Computed values

Formula & Space group & Case & expt. & Functional & Result \\
\hline
TaAl3 & Pm-3m & - & TaAl3 (I4/mmm): volume 15.75 Å³/atom (293 K, diffraction) & WC & volume 16 Å³/atom \\
cubic SnRu2Zr & Fm-3m, cubic & (001) biaxial strain, ε = +0.5% & - & HSE & softest optical mode frequency at q = 0 (negative if unstable) 186.6 cm⁻¹ \\
monoclinic BiIn2SbS2 & Cm, monoclinic & -3% axial strain along [010] at fixed cross-section & - & HSE06+D3(BJ) & softest optical mode frequency at q = 0 (negative if unstable) 50.15 cm⁻¹ \\
trigonal PbLaSbO6 & P312, trigonal & +2% biaxial strain parallel to (11-20), zero out-of-plane strain & - & r²SCAN & softest optical mode frequency at q = 0 (negative if unstable) 97.47 cm⁻¹; one-third of the trace of the high-frequency dielectric tensor 4.134; n_∞ (orientational average) 2.033 \\